- Hf₃PbSe₈ (space group Cmmm): PBEsol volume 26.8 Å³ per atom
- Sn3SiC4 (space group P-43m): PBE volume 15.0 Å³ per atom
- Ga₅Pb₃ (space group C222): PBEsol volume 23.2 Å³ per atom
- Mg₄Se₃Te (space group P3m1): PET-MAD-S 1.6 (machine-learned potential) volume 28.1 Å³ per atom
- RuCo3Si8 (space group Cmmm): GFN1-xTB (tight binding) volume 14.4 Å³ per atom
- In (space group Fm-3m): PBE volume 27.2 Å³ per atom; vs experiment: In (I4/mmm): volume 26.02 Å³/atom (diffraction)
- ReO3-type tungsten trioxide, biaxial ε_∥ = -3%, (110) plane: LDA volume 12.9 Å³ per atom; vs experiment: unstrained WO3 (P21/c): volume 13.24 Å³/atom (diffraction)
- Sr2NbGaO6 (space group Fm-3m): MACE-MPA-0 (machine-learned potential) volume 12.8 Å³ per atom
- AgScSTe (space group Pmm2): SCAN volume 23.3 Å³ per atom
- Sn₅S₂Se₃ (space group R3̄m), uniaxial strain ∥ [100]: -2%: PBE volume 26.4 Å³ per atom
- CrNbO₄ (chromium niobate) (space group I4̄m2): MACE-MPA-0 (machine-learned potential) volume 12.6 Å³ per atom
- PdLi₂H₄ (space group I4/mmm), biaxial ε_∥ = -3%, (001) plane: PBEsol volume 8.7 Å³ per atom
- CsTlCl3 (space group Pm-3m): SevenNet-0 (machine-learned potential) volume 34.9 Å³ per atom
- In₄As₃P (space group P4̄3m): PBEsol volume 27.4 Å³ per atom
- Ga₂SeS (space group P3m1), uniaxial strain ∥ [11̄00]: +2%: SevenNet-l3i5+D3(BJ) (machine-learned potential) volume 23.2 Å³ per atom
- ZnMg₃S₄ (space group Pm3̄m), at a pressure of 6 GPa: PBE volume 16.6 Å³ per atom
- MoWS₄ (space group P6̄m2), biaxial ε_∥ = +1.2%, (0001) plane: vdW-DF volume 20.1 Å³ per atom
- diamond cubic silicon (space group Fd3̄m): LDA volume 20.0 Å³ per atom; vs experiment: volume 20.02 Å³/atom (diffraction)
- Ni₂CoRuSi₈ (space group P2/m), biaxial ε_∥ = +2.4%, (001) plane: PBE volume 14.1 Å³ per atom
- TiHfGe₂Si₂ (space group F222), uniaxial strain ∥ [100]: -2%: PBEsol volume 15.4 Å³ per atom
- InCuClBr (space group Amm2): optB88-vdW volume 25.6 Å³ per atom
- Mg2Zn3O5 (space group Imm2): PBEsol volume 11.8 Å³ per atom
- PbAs₂S₄ (space group Pnma), at a pressure of 8 GPa: PET-OMat-S (machine-learned potential) volume 19.8 Å³ per atom; vs experiment: PbAs2S4 (Pnma) at ambient pressure: volume 23.16 Å³/atom (diffraction)
- InB₃N₄ (space group C2/m): r²SCAN+D3(BJ) volume 10.4 Å³ per atom
- zinc-blende ZnO: r2SCAN volume 11.9 Å³ per atom; vs experiment: ZnO (P63mc): volume 11.90 Å³/atom (298 K, diffraction)
- Mo₂W₂Se₇Te (space group P3m1): PET-MAD-S 1.6+D3(BJ) (machine-learned potential) volume 21.3 Å³ per atom
- Al₃Sc₄N₇ (space group R3̄m), R3̄m chemical order, 14% hetero-pairs: PBEsol volume 10.0 Å³ per atom
- Ru₃Ta (space group Pm3̄m), uniaxial strain ∥ [110]: +0.5%: vdW-DF-C09 volume 14.4 Å³ per atom
- cubic perovskite CsCdF3 (space group Pm-3m), +2% biaxial strain in the (111) plane: PET-OMat-S (machine-learned potential) volume 19.4 Å³ per atom
- VWC₂ (space group Pmm2): TPSS volume 9.9 Å³ per atom
- Al₂ScYO₆ (space group P3̄m1): PBEsol volume 11.0 Å³ per atom
- rock-salt BaSe (space group Fm-3m): r2SCAN volume 36.7 Å³ per atom; vs experiment: volume 35.94 Å³/atom (diffraction)